Measurements on Os2Si3 (Pbcn) find a band gap of 2.3 eV (orthorhombic). When Os2Si3 (Pbcn) is calculated with PBEsol, the theoretical minimum direct band gap is 0.840 eV. We ran PBEsol on ordered Cs0.5Li0.5NbO3 (R3m) and found that its theoretical minimum direct band gap is 3.000 eV. When ordered ZnSn0.5Ge0.5O3 (R3) is calculated with PBE, the theoretical minimum direct band gap is 1.768 eV. We ran HSE06 on LaYGeI2 (R3m) (+3% biaxial strain in the (0001) plane) and found that its theoretical minimum direct band gap is 1.130 eV. Experimentally, Al0.5In0.5N (alloy, wurtzite, P63mc) has an optical gap of 2.56 eV (film, sputtered on sapphire, degenerate n-type 10^20-10^21 cm-3, Burstein-Moss shifted). We ran PBEsol on ordered Al0.5In0.5N (Cm) (+0.75% biaxial strain in the (001) plane) and found that its theoretical minimum direct band gap is 1.188 eV. When trirutile Li2TiF6 (-4.5% biaxial strain in the (001) plane) is calculated with HSE06, the theoretical minimum direct band gap is 6.686 eV. Experimentally, AgAlSe2 (I-42d) has a band gap of 2.55 eV (chalcopyrite). When chalcopyrite AgAlSe2 (I-42d) is calculated with HSE06@PBE, the theoretical minimum direct band gap is 2.108 eV. In the lab, HgGa2Se4 (I-4) shows a smallest direct gap of 1.95 eV (thiogallate, 300 K, optical). We ran HSE06@PBE on defect chalcopyrite HgGa2Se4 and found that its theoretical minimum direct band gap is 1.799 eV. When ordered SnGe1.5Si0.5N4 (Pm) (+2% biaxial strain in the (001) plane, other dimensions held) is calculated with PBE0@PBE, the theoretical minimum direct band gap is 2.898 eV. When SnO2 (P42/mnm) is measured, the band gap is 3.6 eV (300 K, optical). When SnO2 (P6222) is calculated with GW (G0W0 from PBEsol), the theoretical minimum direct band gap is 3.778 eV. As measured, Sr2MgWO6 (I4/m) has an optical gap of 3.6 eV (at room temperature, from the onset of optical absorption). We ran PBEsol on Sr2MgWO6 (Fm-3m) and found that its theoretical minimum direct band gap is 2.785 eV. When Ba2ZrTiO6 (P4/mmm) (-3% biaxial strain in the (001) plane) is calculated with revTPSS, the theoretical minimum direct band gap is 2.122 eV. When ordered Hf0.5Zr0.5O2 (Pmmn) (+2.25% shear strain between [100] and [001]) is calculated with HSE06@PBE, the theoretical minimum direct band gap is 6.285 eV. Experiment gives Y2O3 (Ia-3) a band gap of 5.6 eV (approximate). When A-type Y2O3 (P-3m1) is calculated with rSCAN, the theoretical minimum direct band gap is 5.252 eV. We ran PBE0@PBE on BaCdBiF (P4/nmm) and found that its theoretical minimum direct band gap is 1.428 eV. We ran GW (G0W0 from PBE) on Li3Bi (P63/mmc) and found that its theoretical minimum direct band gap is 1.575 eV. When KBiHf2O6 (Amm2) (at 10 GPa) is calculated with HSEsol, the theoretical minimum direct band gap is 5.353 eV. As measured, unstrained WO3 (P21/c) has a smallest direct gap of 3.5 eV (direct optical gap, photoelectrochemical). When WO3 (Pm-3m) (+0.8% uniaxial strain along [001]) is calculated with WC, the theoretical minimum direct band gap is 1.510 eV. When matlockite-type SrFBr (P4/nmm) is calculated with GW (G0W0 from PBE), the theoretical minimum direct band gap is 7.691 eV. When Mg2Cd2Se3Te (P3m1) (+2.4% biaxial strain in the (0001) plane) is calculated with PBE0, the theoretical minimum direct band gap is 2.532 eV. Measurements on Mg0.5Zn0.5O (alloy, P63mc) find a band gap of 4.5 eV (film). We ran HSE06@PBE on ordered Mg0.5Zn0.5O (Cm) and found that its theoretical minimum direct band gap is 3.710 eV. We ran HSE06 on Ag6GeCrS8 (Pm) (+1% biaxial strain in the (010) plane) and found that its theoretical minimum direct band gap is 0.983 eV. We ran HSE06 on WSeTe (P3m1) and found that its theoretical minimum direct band gap is 1.072 eV. We ran PBE on ordered Hf0.25Zr0.5Ti0.25O2 (I-42m) (+0.8% uniaxial strain along [001]) and found that its theoretical minimum direct band gap is 3.593 eV.